Computed values

According to r2SCAN+D3(BJ), C2H4N4 (P2_1/c) has a lattice constant b of 12.14 Å, a lattice constant c of 9.142 Å, a density of 1.375 g/cm³, a mean distance to the nearest neighbour of 1.112 Å and a β of the conventional cell of 90.83 °. In the lab, C2H4N4 (P21/c) shows a = 3.787, b = 12.409, c = 9.118 Å (single crystal, 200 K, single-crystal X-ray diffraction, on the paper's own axes). According to r2SCAN, Al3InN4 (R3m) has a volume of 11.6 Å³ per atom. According to AM05, ZnLiTlS2 (I-4m2) has an electron effective mass of 0.28 electron masses. At the PET-MAD-S 1.6 (machine-learned potential) level, TaSiC2 (P-4m2) (cell parameters taken from TiSiC2) shows a lowest optical phonon at the zone centre (negative if imaginary) of 246.3 cm⁻¹.